DFT results

- ordered In2Se0.5S0.5 [R-3m], at 2 GPa: DFT (PBEsol) volume 24 Å³ per atom
- KHBr2 [I4/mcm]: r2SCAN meta-GGA mean electron mass 0.36 electron masses
- Y6FeO12 [R-3]: r2SCAN meta-GGA reflectance at 589 nm 27.23 %, refractive index at 589 nm 2.678, extinction coefficient at 589 nm 1.092, refractive index at 193 nm 2.155, extinction coefficient at 193 nm 0.398
- CuS2O7 [P-1]: r2SCAN meta-GGA largest spin moment on one atom 0.736 μB
- Cd6BeS3Te4 [R3m], at 4 GPa: DFT (PBEsol) (remark: doubtful: the gap is so narrow that the bands may be crossed or inverted) calculated smallest direct gap 0.072 eV
- La3Ag2NiSn3 [P-62m]: LDA (VWN) density of states within about 0.2 eV of the Fermi level 0.731 states/eV per atom
- Nb5MnAu4 [P4/mmm]: BEEF-vdW density of states within about 0.2 eV of the Fermi level 0.953 states/eV per atom
- TeAsI [C2/m]: r²SCAN+D3(BJ) volume 32 Å³ per atom
- CoNi4 [R-3m], +1.2% uniaxial strain along [0001]: EAM (force field) volume 11 Å³ per atom
- Cu2IrAl3 [P4/mmm]: LDA+SOC density of states within about 0.2 eV of the Fermi level 0.324 states/eV per atom
- C4H8N2O2Se [P-1], +1% biaxial strain in the (010) plane, other dimensions held: r²SCAN+D3(BJ)-ATM calculated smallest direct gap 2.720 eV
- Sr2RuSnO6 [P4/mmm]: DFT (PBEsol) volume 13 Å³ per atom
- NaZnPbSb [F-43m]: MACE-MPA-0 (machine-learned potential) elastic constant C11 31.34 GPa, elastic constant C12 31.92 GPa, elastic constant C44 5.71 GPa
- Mn5Co [P-62m]: MACE-MPA-0 (machine-learned potential) lowest optical phonon at the zone centre (negative if imaginary) 107.1 cm⁻¹
- B4NAsSb2 [Amm2]: r2SCAN meta-GGA density of states within about 0.2 eV of the Fermi level 0.089 states/eV per atom
- Si3H12AlN [R3m]: DFT-LDA (remark: doubtful) hole mass (harmonic mean over directions) 2.061 m_e
- Ni5AgIn9 [P31m], -1% biaxial strain in the (0001) plane: SOGGA density of states within about 0.4 eV of the Fermi level 0.299 states/eV per atom
- Mg3Al2P4 [C2/c], at 6 GPa: DFT (PBEsol) mean electron mass 0.36 electron masses
- Pb2SnZnSe4 [Pm], on the lattice of Pb2SnZnS4: HSE06 hybrid DFT calculated band gap 1.2 eV
- Pb7STe6 [C2/m], +1% biaxial strain in the (001) plane: DFT (PBEsol) volume 33 Å³ per atom
- scheelite-type YVO4 [I41/a], at 6 GPa: r²SCAN0 calculated band gap 5.6 eV [experiment: YVO4 (I41/amd): optical gap = 3.78 eV (at an unstated temperature, by optical absorption, on a single crystal)]
- Ti3VO8 [Immm], +1.5% biaxial strain in the (100) plane: MS-PBEl largest spin moment on one atom 0.973 μB
- HfZrO2Se2 [Pmm2]: MACE-MPA-0 (machine-learned potential) energy of formation -2.2 eV per atom
- MgIrRuFeC [Pmmm]: r2SCAN meta-GGA (remark: not the ground state) net moment 0.6 μB per atom
- CrFe2Al [P4/mmm]: HSE06 hybrid DFT calculated band gap 0.0 eV
- SrAg2Sn3 [P6/mmm], on the lattice of SrAg2Al3: WC density of states within about 0.2 eV of the Fermi level 0.319 states/eV per atom
- TiAg5 [P4/mmm]: EAM (force field) lowest optical phonon at the zone centre (negative if imaginary) 55.07 cm⁻¹
- Cd3Y4Fe2 [P2/m], no spin: DFT (PBEsol) volume 22 Å³ per atom
- PbSnMgSe3 [P21/m]: PBE0 calculated smallest direct gap 2.216 eV
- MoCrGaC [P-3m1]: r2SCAN meta-GGA volume 12 Å³ per atom
- CuFeCl3I [P1]: SevenNet-l3i5 (machine-learned potential) (remark: not the ground state) shear modulus (Hill average) 3.90 GPa, Young's modulus (Hill average) 9.86 GPa, Poisson's ratio (Hill average) 0.265, longitudinal speed of sound in a polycrystal 1.991 km/s, transverse speed of sound in a polycrystal 1.125 km/s, elastic Debye temperature 117.7 K
- Na2Mn3Cl8 [R-3m], spins up-up-down: optB86b-vdW+U largest spin moment on one atom 4.604 μB, energy relative to the parallel start -0.886 meV per Mn atom